{"compound": "Cs2O8IBr", "space_group": "I-4m2", "method": "DD-r2SCANH", "calculated minimum direct band gap [eV]": 7.193}
{"compound": "Ge4SeTe3", "space_group": "Pmc2_1", "system": "biaxially strained by +3% in the (001) plane, cell otherwise fixed", "method": "HSE03", "calculated minimum direct band gap [eV]": 0.760}
{"compound": "NiPt3", "space_group": "P4/mmm", "method": "rSCAN", "remark": "not the ground state", "DOS near EF (about ±0.2 eV) [states/eV per atom]": 0.788, "⟨vF⟩ [10⁵ m/s]": 4.881, "spin polarization around the Fermi energy [%]": -36.35, "maximum site-projected spin moment [μ_B]": 1.049}
{"compound": "Ca2SO", "space_group": "Pmma", "method": "r2SCAN meta-GGA", "electron effective mass [m0]": 0.57}
{"compound": "Nb8Au", "space_group": "I4/mmm", "method": "HSE06 hybrid DFT", "formation energy [eV/atom]": -0.07}
{"compound": "ZrSnS2Se2", "space_group": "P-3m1", "method": "rev-vdW-DF2", "electron effective mass [m0]": 0.49}
{"compound": "NaLiB2C2", "space_group": "P-6m2", "system": "[0001] axis strained uniaxially by +1%", "method": "MS2", "calculated band-gap energy [eV]": 1.18}
{"compound": "CN2OSe2", "space_group": "P212121", "method": "rev-vdW-DF2", "formation energy [eV/atom]": 0.40}
{"compound": "Cs2BaPb2Te4", "space_group": "C2/m", "system": "+1.2% shear strain between [001] and [010]", "method": "HSE06 hybrid DFT", "electron effective mass [m0]": 0.30}
{"compound": "Hf5ZrGa2O2", "space_group": "Amm2", "method": "r2SCAN+D3(BJ)-ATM", "average volume per atom [Å³/atom]": 16.2}
{"compound": "RbLiRhF6", "space_group": "P312", "method": "DFT-LDA", "magnetization M [μB per atom]": 0.11}
{"compound": "Sr2Ta2O7", "space_group": "Cmc21", "experiment": "a = 3.94, b = 27.15, c = 5.692 Å (diffraction, on the paper's own axes)", "method": "r2SCAN meta-GGA", "a-axis lattice constant [Å]": 3.965, "cell length b [Å]": 27.36, "unit cell dimension c [Å]": 5.711, "crystallographic density Dx [g/cc]": 6.960, "average nearest-neighbour interatomic distance [Å]": 2.044, "shortest bond length from O to its first coordination sphere [Å]": 1.864}